DFT results

Formula & Symmetry & System & experiment & Functional & Result \\
\hline
SnGeTe₂ & R3m & - & - & r2SCAN+rVV10 & a-axis lattice constant 4.187 angstrom; c-axis length 24.68 angstrom; mass density 5.938 g/cm^3; average nearest-neighbor distance 2.888 angstrom; mean spacing of neighbouring layers 8.225 angstrom \\
Al₂VTi₃C₂ & P-3m1 & phosphorus on the carbon site (P_{C}) (site 3 of 3), with 8.33% phosphorus & - & r²SCAN & a-axis lattice constant 3.031 angstrom; c-axis length 27.19 angstrom; avg. dopant–NN distance (6 neighbors) 2.271 angstrom; volumetric strain based on volume per atom 1.780 % \\
Ca3Ag2Zn2P4 & P-3m1 & - & - & r²SCAN & a-axis lattice constant 4.212 angstrom; c-axis length 14.51 angstrom \\
Au₂Nb & I4/mmm & - & - & r²SCAN & a-axis lattice constant 2.911 angstrom; c-axis length 12.35 angstrom; mass density 15.45 g/cm^3; average nearest-neighbor distance 2.874 angstrom; minimum nearest-neighbour distance 2.874 angstrom \\
BiTl₂ScS₄ & P2/m & lead on the bismuth site (Pb_{Bi}), 1-in-4 replacement & - & r²SCAN & a-axis lattice constant 6.978 angstrom; unit-cell edge length b 3.943 angstrom; c-axis length 7.664 angstrom; avg. dopant–NN distance (6 neighbors) 2.885 angstrom; volumetric strain based on volume per atom -0.680 % \\
InGaP2 & Cm & - & - & r²SCAN & a-axis lattice constant 17.56 angstrom; unit-cell edge length b 4.006 angstrom; c-axis length 8.025 angstrom; mass density 4.468 g/cm^3; average nearest-neighbor distance 2.425 angstrom; β (conventional cell) 103.2 deg \\
Au & Im-3m & - & - & r²SCAN & a-axis lattice constant 3.275 angstrom \\
CdCN₂ & R-3m & manganese on the cadmium site (Mn_{Cd}), with 6.25% manganese & - & HSE06 & a-axis lattice constant 3.557 angstrom; c-axis length 14.48 angstrom; avg. dopant–NN distance (6 neighbors) 2.285 angstrom; volumetric strain based on volume per atom -0.783 % \\
Ni₆LaGe₄ & P-6m2 & arsenic on the germanium site (As_{Ge}) (9-fold site), 1-in-12 replacement & - & r²SCAN & a-axis lattice constant 6.787 angstrom; c-axis length 3.858 angstrom; avg. dopant–NN distance (9 neighbors) 2.412 angstrom; volumetric strain based on volume per atom 0.058 % \\
CrMn3S6 & R-3 & Pb substituting for Mn (site 2 of 2), 1 in 9 & - & r²SCAN & a-axis lattice constant 6.175 angstrom; c-axis length 16.71 angstrom; avg. dopant–NN distance (6 neighbors) 2.769 angstrom; volumetric strain based on volume per atom 4.308 % \\
Cu₂Au₁₀Ca & P-1 & - & - & r²SCAN & a-axis lattice constant 5.381 angstrom; unit-cell edge length b 6.970 angstrom; c-axis length 7.279 angstrom \\
Ni₂RhNb & Pmmn & - & - & r²SCAN & a-axis lattice constant 4.246 angstrom; unit-cell edge length b 5.261 angstrom; c-axis length 4.617 angstrom \\
BiNiAu & F-43m & aluminum on the nickel site (Al_{Ni}), 1-in-8 replacement & - & r²SCAN & a-axis lattice constant 6.234 angstrom; avg. dopant–NN distance (8 neighbors) 2.754 angstrom; volumetric strain based on volume per atom 1.940 % \\
KNa2AsI6 & R3 & Sb substituting for As, 1 in 4 & - & r²SCAN & a-axis lattice constant 7.994 angstrom; c-axis length 21.91 angstrom; avg. dopant–NN distance (6 neighbors) 3.049 angstrom; volumetric strain based on volume per atom 1.189 % \\
InSb₃STe₅ & Cm & - & - & r2SCAN+D3(BJ) & a-axis lattice constant 20.36 angstrom; unit-cell edge length b 4.191 angstrom; c-axis length 7.361 angstrom; mass density 6.116 g/cm^3; average nearest-neighbor distance 2.854 angstrom; β (conventional cell) 96.22 deg \\
GaMg₂ & P-62m & tin on the magnesium site (Sn_{Mg}) (13-fold site), 1-in-18 replacement & - & r²SCAN & a-axis lattice constant 7.773 angstrom; c-axis length 3.419 angstrom; avg. dopant–NN distance (13 neighbors) 3.162 angstrom; volumetric strain based on volume per atom 1.307 % \\
As4Te3 & C2/m & - & - & rev-vdW-DF2 & a-axis lattice constant 6.964 angstrom; unit-cell edge length b 4.031 angstrom; c-axis length 13.17 angstrom; mass density 6.233 g/cm^3; average nearest-neighbor distance 2.804 angstrom; As–neighbour distance averaged over the 3 closest atoms 2.741 angstrom \\
SnSi₇C₈ & R3m & - & - & r²SCAN & a-axis lattice constant 3.139 angstrom; c-axis length 61.87 angstrom \\
SnMg₃SrN₄ & Cm & - & - & r²SCAN & a-axis lattice constant 12.08 angstrom; unit-cell edge length b 3.454 angstrom; c-axis length 8.525 angstrom; mass density 4.383 g/cm^3; average nearest-neighbor distance 2.122 angstrom; β (conventional cell) 134.4 deg \\
Fe₂UB₆ & Immm & - & a = 3.137, b = 6.181, c = 8.225 Å (single crystal, single-crystal X-ray diffraction, on the paper's own axes) & PBEsol & a-axis lattice constant 3.093 angstrom; unit-cell edge length b 6.026 angstrom; c-axis length 8.162 angstrom \\
Nb₄Ti₄Si₅Ge₃ & Pm & lead on the silicon site (Pb_{Si}) (site 3 of 5), 1-in-10 replacement & - & r²SCAN & a-axis lattice constant 8.913 angstrom; unit-cell edge length b 3.607 angstrom; c-axis length 9.006 angstrom; avg. dopant–NN distance (12 neighbors) 2.950 angstrom; volumetric strain based on volume per atom 3.137 % \\
In6NP4As & P3m1 & Sn substituting for In (site 2 of 6), 1 in 18 & - & r²SCAN & a-axis lattice constant 4.107 angstrom; c-axis length 20.20 angstrom; avg. dopant–NN distance (4 neighbors) 2.530 angstrom; volumetric strain based on volume per atom 0.743 % \\
RbKPdC2 & P3m1 & Si substituting for C (site 2 of 2), 1 in 12 & - & r²SCAN & a-axis lattice constant 5.308 angstrom; c-axis length 5.408 angstrom; average distance from the dopant site to its nearest neighbor 1.655 angstrom; volumetric strain based on volume per atom 4.609 % \\
ilmenite-type SnCdO₃ & - & manganese on the tin site (Mn_{Sn}), 1-in-8 replacement & - & r²SCAN & a-axis lattice constant 5.432 angstrom; c-axis length 15.01 angstrom; avg. dopant–NN distance (6 neighbors) 1.931 angstrom; volumetric strain based on volume per atom -1.661 % \\